{"compound": "CrN", "space_group": "I4/mmm", "system": "+0.75% shear strain between [110] and [001]", "method": "GGA-PBE", "highest spin moment of any atom [μB]": 2.255, "E_strain [meV/atom]": 0.223, "shear component of the stress tensor [GPa]": 0.704, "experimental value": "unstrained CrN (orthorhombic antiferromagnetic, Pnma): ordered moment 2.36 μB (for Cr, neutron diffraction)"}
{"compound": "Li2VO3", "space_group": "No. 9", "method": "GGA-PBEsol", "highest spin moment of any atom [μB]": 0.989}
{"compound": "Bi2FeAlO6", "space_group": "No. 25", "system": "(001) biaxial strain, ε = +2%", "method": "LDA", "remark": "not the ground state", "highest spin moment of any atom [μB]": 4.063}
{"compound": "NaNiInF6", "space_group": "P321", "method": "r²SCAN", "highest spin moment of any atom [μB]": 1.780}